formula & symmetry & system & method & remark & result & experimental value \\
\hline
Ge1 Mg2 O6 Ti1 & R3 & biaxially strained by -0.8% in the (10-10) plane & MACE-MPA-0 (machine-learned potential) & - & strain-induced change in total energy 1.217 meV per atom; mean biaxial stress (tension positive) -2.366 GPa & - \\
barium lead hafnium oxide (BaPbHf₂O₆) & P4/mmm & pressurized to 2.5 GPa & HSE06@PBE & - & calculated smallest valence-to-conduction band gap at the same k-point 5.027 eV & - \\
mercury bismuth sulfide (HgBiS₂) & P3m1 & - & rev-vdW-DF2 & - & density of states within about 0.2 eV of the Fermi energy 0.419 states/eV per atom; average band velocity magnitude at EF 4.330 10⁵ m/s & - \\
rubidium sodium nickel oxide (Rb₂Na₄Ni₂O₅) & P4₂/mnm & - & r2SCAN & - & magnetic moment 0.00 μB/atom & - \\
manganese niobium oxide (MnNbO₄) & Cmmm & - & PBE & not the ground state; doubtful: it includes the strain energy of another functional's geometry & formation enthalpy -2.22 eV atom⁻¹ & - \\
indium gallium aluminum nitride (InGaAlN₃) & Cc & - & PBEsol & - & atomic volume 12.3 Å3/atom & - \\
WSe2 & Pa-3 & - & rev-vdW-DF2 & - & transverse elastic wave velocity in the polycrystal 2.353 km s⁻¹; elastic Debye temperature θD 289.2 K & WSe2 (P63/mmc): Debye temperature 235 K (polycrystal, calorimetric, relaxation calorimetry) \\
MnCoGa2 & Fm-3m & - & LDA & - & lattice parameter a 5.684 Å; volumetric mass density 9.163 g cm⁻³; average nearest-neighbour interatomic distance 2.461 Å & a = 5.829 Å (300 K, neutron powder diffraction) \\
F3 La2 N3 Sc2 & Pm & - & PBEsol & - & atomic volume 14.8 Å3/atom & - \\
wolframite-type ScNbO₄ & - & biaxially strained by +2% in the (001) plane & rSCAN & - & electron band mass 1.71 mₑ & - \\
CoNiCu intermetallic & C2 & biaxially strained by -1.5% in the (010) plane & AM05 & - & atomic volume 10.4 Å3/atom & - \\
MnFePt & Cm & - & SCAN & - & magnetic moment 0.00 μB/atom & - \\
Ge4S2SeTe & Pm & +3% biaxial strain in the (001) plane & LDA & - & strain-induced change in total energy 9.743 meV per atom; mean biaxial stress (tension positive) 2.341 GPa & - \\
FeB-type TiSi & Pnma & +1.6% biaxial strain in the (010) plane, other dimensions held & PBEsol & - & calculated E_gap 0.00 eV & unstrained TiSi (Pnma): band gap 0 eV (metallic, no gap) \\
Li1 Na1 Sb2 Se4 & Pmm2 & -1% strain applied along the [001] axis & r2SCAN & - & lattice parameter a 4.090 Å; b-axis lattice constant 5.703 Å; unit-cell edge length c 8.449 Å; volumetric mass density 4.966 g cm⁻³; average nearest-neighbour interatomic distance 2.767 Å; minimum first-shell distance around Li 2.690 Å & - \\
hexagonal GaTe & P63/mmc & - & PBE+D3 & - & atomic volume 31.1 Å3/atom & GaTe (C2/m): volume 29.94 Å³/atom (diffraction) \\
Ba1 S1 Se1 & Cc & - & PBE & - & calculated smallest valence-to-conduction band gap at the same k-point 1.143 eV & - \\
lanthanum yttrium tantalum oxide (LaYTa₂O₈) & P2 & +1% strain applied along the [010] axis & PBE & - & atomic volume 13.4 Å3/atom & - \\
EuPt₅Sn intermetallic & R-3 & - & PBE+U & - & formation enthalpy -0.56 eV atom⁻¹ & - \\
Mn₂Fe₃Pd₇ intermetallic & Fmmm & - & r2SCAN & not the ground state & density of states within about 0.4 eV of the Fermi energy 0.549 states/eV per atom; near-EF spin polarization -52.83 %; maximum site-projected spin moment 4.103 μB & - \\
Hf3 N8 Si3 & Imm2 & pressurized to 16 GPa & HSE06@PBE & - & calculated smallest valence-to-conduction band gap at the same k-point 3.498 eV & - \\
Cl3 Sb1 & - & nanosheet & PBEsol & - & electron affinity χ 4.32 eV & - \\
ScTaMn₄ intermetallic & P-6m2 & biaxially strained by +2.4% in the (0001) plane & PBEsol & - & εzz (z normal to the (0001) plane) -2.376 % & - \\
Cr2O3 & R-3c & -3% biaxial strain in the (0001) plane & PBEsol & - & calculated E_gap 1.10 eV & unstrained Cr2O3 (R-3c): band gap 3.4 eV \\
CoCu₂Al₃ intermetallic & Fmm2 & - & PBEsol & - & density of states within about 0.2 eV of the Fermi energy 0.498 states/eV per atom & - \\
strontium copper tungsten oxide (Sr₂CuWO₆) & I4/m & - & PBE & - & lattice parameter a 5.446 Å; unit-cell edge length c 8.668 Å; volumetric mass density 6.700 g cm⁻³; average nearest-neighbour interatomic distance 2.087 Å; minimum first-shell distance around Cu 1.994 Å; largest Cu–ligand distance in the first coordination shell 1.994 Å & a = 5.428, c = 8.413 Å (powder XRD) \\
Cr1 N1 Si1 W1 & Pmm2 & - & SevenNet-0 (machine-learned potential) & doubtful: it relaxed to a cell whose proportions differ from the given one's by over 8% & formation enthalpy -0.21 eV atom⁻¹ & - \\
Bi2SSeTe & - & sheet & PBEsol & - & calculated E_gap 1.22 eV & - \\
magnesium silver antimonide (MgAgSb) & F-43m & - & MACE-MPA-0 (machine-learned potential) & - & lowest optical phonon frequency at Γ (imaginary shown as negative) 112.7 1/cm & - \\
cubic RbPbI₃ & Pm-3m & - & LDA & - & K0 20 GPa & - \\
GdCo3B2 & P6/mmm & +3% uniaxial strain along [0001] & PBEsol & doubtful & strain-induced change in total energy 6.437 meV per atom & - \\
Ge2 Si1 Sn1 & I-42d & biaxially strained by -3% in the (001) plane & PBE & - & strain-induced change in total energy 16.42 meV per atom; mean biaxial stress (tension positive) -3.558 GPa & - \\